CdHg3Te4 (P-43m); GGA-PBEsol; volume 34.5 Å³ per atom
tetragonal Ni2ThP2 (#129), (100) facet, 8.1 Å film; r²SCAN; mean density of states in a window of roughly ±0.2 eV centred on E_F 0.444 states/eV per atom
HfZrZn (I4mm), (110) surface, 4.5 Å film; GGA-PBEsol; mean density of states in a window of roughly ±0.2 eV centred on E_F 1.534 states/eV per atom
CdTe, neutral Cd-site vacancy, 32-atom cell, Cd-rich; GGA-PBEsol (remark: doubtful); energy of formation 2.29 eV
orthorhombic PtIrSi2 (#26), (010) facet, 18.1 Å film; DFT-LDA; calculated energy gap 0.00 eV
In4Te5S, ultrathin sheet; GGA-PBE; mean density of states in a window of roughly ±0.4 eV centred on E_F 0.328 states/eV per atom
monoclinic TiZrHf2S8 (#10); vdW-DF-C09 (remark: doubtful); effective mass of electrons 0.67 mₑ
tetragonal GaAgS2, neutral Ga-site vacancy, 32-atom cell; GGA-PBEsol; average outward relaxation of the first-neighbor shell around the defect -0.113 angstrom; max. displacement of host atoms 0.237 angstrom
B33 NiZr (#63), (001) facet, 6.1 Å film; GGA-PBE; specific surface energy 1.89 J m⁻²
zinc-blende SnGe, (110) facet, 10.8 Å film, hydrogen-capped; GGA-PBE (remark: doubtful: it includes the strain energy of another functional's geometry); surface energy referenced to the bulk and molecular H2 0.421 J m⁻²
cubic Si7C (#215); GFN1-xTB (tight binding); mean density of states in a window of roughly ±0.4 eV centred on E_F 0.213 states/eV per atom; enthalpy of mixing ΔH_mix with respect to pure Fd-3m carbon and Fd-3m silicon 172.7 meV/atom
SnGeSiN4 (P21/m); PET-MAD-S 1.6 (machine-learned potential); formation energy -0.37 eV/atom
orthorhombic NiIrSi2 (#26), (010) facet, 17.9 Å film; r²SCAN; calculated energy gap 0.00 eV
cubic GaLiGe (#216); r²SCAN; volume 17.7 Å³ per atom; vs experiment: GaLiGe (P63mc): volume = 17.07 Å³/atom (diffraction)
tetragonal AlKF4 (#119), (100) facet, 18.3 Å film; GGA-PBE; calculated direct band gap 6.118 eV
α-ZrSi, neutral C in an interstitial position, 32-atom cell, Zr-rich; r²SCAN (remark: doubtful: it includes the strain energy of another functional's geometry); energy of formation 1.76 eV
rhombohedral InNaSe2 (#166), neutral H in an interstitial position, 28-atom cell; GGA-PBEsol; max. displacement of host atoms 0.356 angstrom
monoclinic AlGa3Sc2N6 (#8); AM05; reciprocal of the direction-averaged inverse hole effective mass 0.747 mₑ
Pd; GGA-PBEsol; volume 14.5 Å³ per atom; vs experiment: volume = 14.75 Å³/atom (diffraction)
h-ScN (#194), substitutional Sn impurity at the Sc site, 1 in 16; GGA-PBE; calculated largest gap near E_F 0.679 eV; calculated gap between the highest occupied and lowest unoccupied levels 0.000 eV; vs experiment: undoped ScN (Fm-3m): band gap = 0.9 eV
cubic IrCoMo6 (#200); PET-OMat-S (machine-learned potential); volume 15.0 Å³ per atom
cubic Cu4AgZr (#216); AM05; mean density of states in a window of roughly ±0.4 eV centred on E_F 0.455 states/eV per atom
tetragonal Cu2Ca3O4Cl2 (#139), (101) facet, 7.6 Å film; DFT-LDA; mean density of states in a window of roughly ±0.2 eV centred on E_F 0.434 states/eV per atom
InGaN2 (Cm); r²SCAN; calculated energy gap 0.67 eV; vs experiment: In0.5Ga0.5N (alloy, wurtzite, P63mc): band gap = 1.75 eV (film, 295 K, optical absorption)
Th2Zn17-type Co17Th2, neutral Th-site vacancy, 38-atom cell, Co-rich; MACE-MPA-0 (machine-learned potential); energy of formation 4.09 eV
hexagonal BiCu (#194), (11-20) facet, 6.5 Å film; PBE+D3; calculated energy gap 0.00 eV; vs experiment: bulk BiCu (NiAs type, P63/mmc): band gap = 0 eV (a metal, no gap)
monoclinic ZrHfSi2 (#14), (010) facet, 13.8 Å film; GGA-PBE; calculated energy gap 0.00 eV
trigonal GaLiCs2F6 (#164), neutral Li interstitial, 30-atom cell, from the pure elements; PBEsol+D3(BJ) (remark: doubtful: it includes the strain energy of another functional's geometry); energy of formation 0.95 eV
tetragonal Al2Ru (#123), substitutional Ga impurity at the Al site, 1 in 16; GGA-PBE (remark: doubtful: it includes the strain energy of another functional's geometry); substitution energy 0.27 eV
AuIn2 (Fm-3m), Pd substituting for Au, 1 in 8; MACE-MPA-0 (machine-learned potential); substitution energy -0.54 eV
IrO2 (P42/mnm); GGA-PBE; formation energy -0.79 eV/atom; vs experiment: formation enthalpy = -241.5 kJ/mol (298 K)
rhombohedral Pb2SSe (#166), (11-20) facet, 8.5 Å film; GGA-PBE; E_vac − E_CBM 3.40 eV